DFT results

compound	symmetry	system	method	remark	result	experimental value
cubic CsGeBr3	-	-	r2SCAN	-	mean atomic volume 34.3 Å^3/atom	-
SnZnSSe	-	2D sheet, uniaxially strained in-plane by -1%, normal to a shortest lattice vector	PBEsol	doubtful	ionization energy 4.88 eV	-
ScBiSb2Se6	-	2D sheet	PBEsol	-	directionally averaged hole effective mass (harmonic mean) 0.873 mₑ	-
ThGeO4	I41/a	-1.5% biaxial strain in the (001) plane	PBEsol	-	minimum optical phonon frequency ω_min at the Γ point (imaginary modes negative) 109.1 cm-1; mean high-frequency relative permittivity 4.485; polarization-averaged long-wavelength refractive index 2.118; birefringence (ne − no) 0.019	unstrained ThGeO4 (I41/amd): refractive index = 1.954 (at 589 nm, along c, polarizing microscope)